DFT results

Q: What does DFT (PBEsol) give for rhombohedral ordered LuSb0.5As0.5 (R-3m)?
A: The density of states within about 0.4 eV of the Fermi level is 0.177 states/eV per atom.

Task: estimate the LAK result for monoclinic Ir5Ta (C2/m) (remark: doubtful: it includes the strain energy of another functional's geometry).
Answer: formation energy -0.40 eV/atom

Task: estimate the PET-OMat-S (machine-learned potential) result for NaInSe2 (R-3m).
Answer: volume 25.0 Å³/atom
Experiment gives NaInSe2 (R-3m) a volume of 23.79 Å³/atom (diffraction).

Q: What does DFT (LDA) give for rhombohedral CrV4 (R-3m) (remark: doubtful: it includes the strain energy of another functional's geometry)?
A: The formation energy is -0.02 eV/atom.

Q: What does DFT (r2SCAN) give for orthorhombic HgAuCsSe2 (Cmme)?
A: The volume is 32.2 Å³/atom.

Q: What does DFT (LDA) give for Ta2WFe (P4/mmm)?
A: The formation energy is -0.13 eV/atom.

Task: estimate the PET-OMat-S (machine-learned potential) result for tetragonal Au2KAs (I-42d).
Answer: shear modulus (Hill average) 3.85 GPa, Young's modulus (Hill average) 10.95 GPa, elastic constant C11 25.07 GPa, elastic constant C12 14.51 GPa, elastic constant C13 25.91 GPa and elastic constant C33 73.57 GPa

Q: What does DFT (r2SCAN) give for tetragonal ordered Ta0.5Nb0.5Mo3 (P4/mmm) (1 + 1 superlattice)?
A: The density is 10.90 g/cm³, the mean distance to the nearest neighbour is 2.759 Å, the lattice constant a is 4.505 Å, the lattice constant c is 6.379 Å, the mean distance from Nb to its 8 nearest neighbours is 2.758 Å and the mean distance from Ta to its 8 nearest neighbours is 2.761 Å.